Calculations on AgCl in P6_3mc with SevenNet-l3i5 (machine-learned potential) yield a volume of 27.7 Å^3/atom. In experiments on AgCl (Fm-3m), the volume is 21.33 Å³/atom (diffraction).
With HSE06@PBE, we obtain for a 2D slab of Mo3Se2STe3 a calculated VBM–CBM gap of 1.76 eV.
Calculations on copper replacing zirconium (CuZr) in ordered Hf0.5Zr0.5O2 in P-4m2 (on 1 of 4 sublattice sites) with RPBE (remark: doubtful: it includes the strain energy of another functional's geometry) yield a ΔE_sub of 11.59 eV.
With GGA-PBEsol, we obtain for a neutral Hf-on-Ta antisite in HfTa3C4 in Pm-3m (32-atom cell) (remark: doubtful) a density of electronic states g(E) within roughly 0.4 eV on either side of the Fermi level of 0.296 states/eV per atom.
With GGA-PBEsol, we obtain for SiGe in C2/c a lattice constant a of 7.859 Å, a unit cell dimension b of 7.858 Å and a unit cell dimension c of 6.800 Å.
Calculations on a 2D slab of ordered Hf0.5Zr0.5S1.5Te0.5 in Cm (1 monolayer) with LDA (remark: doubtful) yield a density of electronic states g(E) within roughly 0.2 eV on either side of the Fermi level of 0.123 states/eV per atom.
With LDA, we obtain for a (110)-oriented surface of Fe2CoAu in Pmmm (film 6.5 angstroms in thickness) a magnetization M of 1.88 Bohr magnetons per atom.
With HSE06@PBE, we obtain for a sheet of WSSe in P-3m1 (4 layers) an E_vac − E_CBM of 3.32 eV.
Calculations on ordered Ga0.5Al0.5 in Cmmm with PET-MAD-S 1.6 (machine-learned potential) yield a volume of 16.5 Å^3/atom.
Calculations on the (11-20) surface of ScZnInO4 in R3m (3.4 Å film) with GGA-PBE yield an average nearest-neighbour interatomic distance of 1.982 Å, a separation of the film's two opposite outermost atomic planes of 2.563 Å and a smallest interatomic separation of 1.921 Å.
With HSE06@PBE, we obtain for a neutral germanium vacancy (VGe) (site 2 of 2) in a sheet of GeAsSe (calculated in a cell of 24 atoms) a calculated largest gap near E_F of 1.365 eV and a calculated electronic gap between occupied and empty levels of 1.365 eV.
Calculations on a (11-20)-oriented surface of ZnSiN2 in R3m (film 9.3 angstroms in thickness) with SevenNet-0 (machine-learned potential) yield a surface energy γ of 0.90 J/m².